First-principles data

| Compound | Symmetry | System | Method | Remark | Result | experiment |
|---|---|---|---|---|---|---|
| Nb₂TaSiGe | Pmc2₁ | - | r²SCAN | - | near-Fermi-level density of states (DOS, window half-width ≈ 0.4 eV) 0.505 states/eV per atom | - |
| LaCrCl2F4 | I4/mmm | spins alternating (110) planes | GGA-PBEsol | - | average volume per atom 22 Å³/atom | - |
| CdMg7S6Se2 | P3m1 | - | GGA-PBEsol | - | formation energy -1.3 eV/atom | - |
| Ga₃In₄N₆Sb | R3m | - | GGA-PBEsol | - | average volume per atom 16 Å³/atom | - |
| Ni₃Co₃FeMn | P4mm | - | MEAM (force field) | - | Hill-averaged shear modulus GH 79.20 GPa; E_VRH 208.6 GPa; C11 266.1 GPa; C12 151.2 GPa; C13 150.3 GPa; C33 272.8 GPa | - |
| PdCo₄ | R3̄m | magnetic ordering: ferromagnetic | GGA-PBEsol | - | near-Fermi-level density of states (DOS, window half-width ≈ 0.2 eV) 0.959 states/eV per atom; spin polarization around the Fermi energy -66.25 %; largest on-site spin moment 1.719 μB | - |
| Ni7PtSn8 | P-3m1 | - | r²SCAN | - | cell parameter a 7.944 Å; cell length c 5.110 Å; calculated density 9.250 g/cm³; mean distance to the closest neighbouring atom 2.570 Å; minimum distance from Ni to its nearest neighbors 2.555 Å; longest Ni bond length in the first coordination shell 2.665 Å | - |
| Al₅Pt | P3̄m1 | - | HSE | - | calculated bandgap 0.0 eV | - |
| BiCuRb₂Cs₃Sb | R3m | - | HSE | - | calculated bandgap 1.2 eV | - |
| LaSb | P4/mmm | - | PET-OMat-S (machine-learned potential) | - | average volume per atom 30 Å³/atom | LaSb (Fm-3m): volume = 34.35 Å³/atom (diffraction) |
| BaLaTi2S5 | P4/mmm | - | HSEsol | - | near-Fermi-level density of states (DOS, window half-width ≈ 0.2 eV) 0.241 states/eV per atom | - |
| Ni₂MnHf₂ | Immm | - | GGA-PBEsol | - | formation energy -0.3 eV/atom | - |
| Co₃ZrTi₂ | P4/mmm | - | GGA-PBEsol | - | near-Fermi-level density of states (DOS, window half-width ≈ 0.2 eV) 0.882 states/eV per atom; Hill-averaged shear modulus GH 57.02 GPa; E_VRH 155.0 GPa; C11 252.3 GPa; C12 172.4 GPa; C13 122.7 GPa | - |
| Yb₂O₂Se | P3̄m1 | at 3 gigapascals | HSE | doubtful: two programs disagree under PBEsol; 4f levels left out | calculated bandgap 3.1 eV | - |
| IrMnMoGe | F4̄3m | - | r²SCAN | doubtful | formation energy -0.3 eV/atom | - |
| Zr4NO | Cmmm | - | r²SCAN | - | near-Fermi-level density of states (DOS, window half-width ≈ 0.4 eV) 0.451 states/eV per atom; E − E(I41md ordering) -4.883 meV/atom | - |